Computed values

1. Pb3Bi(PO4)3 (Cc): r²SCAN0 volume 14.7 Å3/atom
2. Heusler Ni2HfAl (Fm-3m): LAK volume 14.3 Å3/atom
3. rock-salt CsH (Fm-3m): GGA-PBEsol volume 30.5 Å3/atom [experiment: volume 32.40 Å³/atom (diffraction)]
4. EuB6 (Pm-3m): vdW-DF-cx volume 10.2 Å3/atom [experiment: volume 10.51 Å³/atom (diffraction)]